DFT results

Task: estimate the DFT-PBEsol result for Sc2HfAu in P4/mmm, no. 123.
Answer: ΔE_f -0.4 eV/atom

Task: estimate the SOGGA result for ScAgIn in Amm2, no. 38.
Answer: DOS within ~0.4 eV of E_F 0.696 states/eV per atom

Q: What does DFT-PBEsol give for rock-salt BaO in Fm-3m (+2.4% uniaxial strain along [001])?
A: The computed lowest direct band-gap energy E_dir is 1.793 eV.
In the lab, unstrained BaO (NaCl type, Fm-3m) shows a smallest direct gap of 3.98 eV (single crystal, 2 K, direct gap at X point).

Task: estimate the PET-OMat-S (machine-learned potential) result for Ba2Sr2Pd in P4/mmm, no. 123.
Answer: cell volume per atom 49 Å3/atom

Q: What does vdW-DF-cx give for Mn2RhB2 in Cmmm, no. 65 (+4.5% shear strain between [010] and [001])?
A: The magnetic moment is 1.1 μB per atom.

Q: What does DFT-PBEsol give for Ga5AlP2As4 in R3 (remark: doubtful)?
A: The mean electronic dielectric constant ε_∞ is 11.46 and the static refractive index n(0) averaged over directions is 3.385.

Task: estimate the r2SCAN+D4 result for CsNaMg2As2 in P4mm, no. 99 (remark: without LO-TO splitting).
Answer: top zone-centre optical mode 305 1/cm

Q: What does DFT (LDA) give for Ta4Cr3 in P6/mmm, no. 191 (+2.4% uniaxial strain along [0001])?
A: The DOS within ~0.2 eV of E_F is 0.827 states/eV per atom.

Task: estimate the HSE06+BSE result for MgAl2SnO6 in R3 (+0.5% biaxial strain in the (0001) plane).
Answer: n(589 nm) with excitonic effects 1.913

Q: What does r2SCAN+D3(BJ) give for Zr2PbGeS6Se2 in Cm (at 6 GPa) (remark: without LO-TO splitting)?
A: The top zone-centre optical mode is 535 1/cm.

Q: What does rMS-RPBEl give for Cd3ZnS2Te2 in R3m, no. 160?
A: The hole effective mass (harmonic mean over directions) is 0.255 m_0.

Q: What does DFT (r2SCAN) give for orthorhombic perovskite yttrium scandate?
A: The lattice constant a is 5.713 Å, the lattice parameter b is 7.911 Å, the c-axis lattice parameter is 5.421 Å, the D_calc is 4.931 g/cm³, the mean distance to the closest neighbouring atom is 2.116 Å and the d_min(Sc–any atom) is 2.078 Å.
Experiment gives YScO3 (Pnma) a density of 4.931 g/cm³ (perovskite, from unit-cell volume).

Task: estimate the SCAN result for Ga2Al in P4/mmm, no. 123.
Answer: cell volume per atom 18 Å3/atom

Task: estimate the rVV10 result for Bi4Sb2S3 in P-3m1, no. 164 (+1.5% biaxial strain in the (0001) plane).
Answer: energy relative to the unstrained structure 3.529 meV atom⁻¹ and half-trace of the in-plane stress tensor (compression negative) 1.244 GPa

Q: What does DFT (r2SCAN) give for pyrite iridium oxide (remark: without LO-TO splitting)?
A: The top zone-centre optical mode is 694 1/cm.
In the lab, IrO2 (rutile, P42/mnm) shows a highest zone-centre phonon of 752 cm⁻¹ (Raman scattering).

Q: What does hybrid DFT (HSE06) give for cubic perovskite SRO (remark: doubtful: the run may have ended in a false, metastable or unconverged electronic or spin state)?
A: The computed energy gap is 0.0 eV.
Experimentally, SrRuO3 (phase not stated) has a band gap of 0 eV (metallic, no gap).

Q: What does MACE-MPA-0 (machine-learned potential) give for C15 LaPt2 in Fd-3m?
A: The lowest zone-center optical phonon frequency (negative if imaginary) is 63.64 1/cm.

Task: estimate the DFT-PBEsol result for Hf3Cu in P4/mmm, no. 123.
Answer: Debye temperature from elastic wave velocities 252.8 K

Task: estimate the DFT-PBEsol result for zirconium germanate (ZrGeO4) in Cmmm, no. 65 (-3% biaxial strain in the (001) plane).
Answer: lowest zone-center optical phonon frequency (negative if imaginary) 67.89 1/cm, mean electronic dielectric constant ε_∞ 4.924 and static refractive index n(0) averaged over directions 2.219

Task: estimate the Stillinger-Weber (force field) result for Cd2Zn3SSe4 in R3m, no. 160.
Answer: lowest zone-center optical phonon frequency (negative if imaginary) 40.57 1/cm

Q: What does DFT (r2SCAN) give for Ga2SiSe in I-42d, no. 122 (-1% biaxial strain in the (100) plane)?
A: The ε_s is 14.

Q: What does hybrid DFT (HSE06) give for Cu2CdSiTe3S in Cm, no. 8?
A: The cell volume per atom is 26 Å3/atom.

Task: estimate the hybrid DFT (HSE06) result for AuBiOSe in Cmme, no. 67.
Answer: cell volume per atom 20 Å3/atom

Task: estimate the PET-OMat-S (machine-learned potential) result for Y4Hf3ZrPb4 in C2/m, no. 12.
Answer: isotropic shear modulus μ (Hill approximation) 28.46 GPa, polycrystalline Young's modulus (Hill) 74.71 GPa, Poisson's ratio (Voigt–Reuss–Hill average) 0.313, aggregate compressional wave velocity V_P 3.331 km/s, transverse sound velocity v_t of the polycrystalline aggregate 1.739 km/s and Debye temperature from elastic wave velocities 194.0 K

Q: What does DFT-PBEsol give for InCdBiBr4Cl2 in C2?
A: The ΔE_f is -0.9 eV/atom.

Task: estimate the hybrid DFT (HSE06) result for Rh4Ga3Ge in P4/mmm.
Answer: ΔE_f -0.8 eV/atom

Task: estimate the r2SCAN+rVV10 result for LaAgMgGa4 in P4/mmm, no. 123.
Answer: cell volume per atom 21 Å3/atom

Task: estimate the DFT-PBEsol result for CaNbB4 in P6/mmm, no. 191 (remark: without LO-TO splitting).
Answer: top zone-centre optical mode 798 1/cm

Task: estimate the DFT (r2SCAN) result for IrPd3Cu4 in P4/mmm.
Answer: D_calc 12.06 g/cm³, mean distance to the closest neighbouring atom 2.617 Å, lattice constant a 2.719 Å, c-axis lattice parameter 14.27 Å and average distance from the Cu site to its first coordination shell 2.725 Å

Task: estimate the r2SCAN+rVV10 result for CoCu5 in P2/m, no. 10.
Answer: magnetic moment 0.3 μB per atom

Q: What does DFT-PBEsol give for Ag3ZnAl6 in P-3m1, no. 164?
A: The lowest zone-center optical phonon frequency (negative if imaginary) is 26.58 1/cm.

Task: estimate the HSE12s result for Zn2SiGeN4 in Pc, no. 7 (remark: doubtful: it includes the strain energy of another functional's geometry).
Answer: energy relative to the composition-weighted average of ZnSiN2 and ZnGeN2 in their Pna21 forms 1.864 meV atom⁻¹